With rev-vdW-DF2, we obtain for CoCuW2P4 (P-3m1, no. 164) a density of states within about 0.2 eV of the Fermi level of 0.455 states/eV per atom.
Calculations on La2Au4Zn2GaSn (C222, no. 21) with HSE03 yield a density of states within about 0.2 eV of the Fermi level of 0.495 states/eV per atom.
With HSE06, we obtain for Sn2Hg2SeTe3 (R3m, no. 160) a density of states within about 0.2 eV of the Fermi level of 0.313 states/eV per atom.
Calculations on Ge2Sn5C (Pmm2, no. 25) with r²SCAN yield a density of states within about 0.2 eV of the Fermi level of 0.217 states/eV per atom.
Calculations on Zn3SiAl (P6_3mc, no. 186) with HSE06 (remark: doubtful: the k-mesh, or the interpolation on it, may be too coarse) yield a density of states within about 0.2 eV of the Fermi level of 0.344 states/eV per atom.
With r²SCAN, we obtain for Ca3Cd2Sb4 (C2/m, no. 12) a density of states within about 0.2 eV of the Fermi level of 0.156 states/eV per atom.
Measurements on CrB2 (P6/mmm) find an ordered moment of 0.5 μB (for Cr, in a cycloidal order, by neutron scattering, on a very thin sample). Calculations on AlB2-type chromium diboride (applied [1-100]–[11-20] shear of +1.5%) with HISS yield a density of states within about 0.2 eV of the Fermi level of 0.161 states/eV per atom, a spin polarisation near the Fermi level of 3.11 %, a largest spin moment on one atom of 2.557 μB, an energy relative to the unstrained cell of 1.649 meV/atom and a shear stress of 4.430 GPa.
Calculations on SrCaAuAl (Amm2) (on the lattice of SrCaAuZn) with v2-sregTM yield a density of states within about 0.2 eV of the Fermi level of 0.835 states/eV per atom and a mean Fermi velocity of 4.111 10⁵ m/s.
With HSE06, we obtain for In3P2As (P-3m1, no. 164) (uniaxially strained by +1% along [0001], zero transverse strain) a density of states within about 0.2 eV of the Fermi level of 0.362 states/eV per atom.
Calculations on YHfZr2N (P4/mmm, no. 123) (in the unit cell of ScHfZr2N) with optB88-vdW yield a density of states within about 0.2 eV of the Fermi level of 0.948 states/eV per atom.
With r²SCAN+SOC, we obtain for NiB2 (P6_3/mmc, no. 194) a density of states within about 0.2 eV of the Fermi level of 0.402 states/eV per atom.
With rSCAN, we obtain for TiNb2Cr (P4/mmm) (on the lattice of TiV2Cr) a density of states within about 0.2 eV of the Fermi level of 1.085 states/eV per atom and a mean Fermi velocity of 4.486 10⁵ m/s.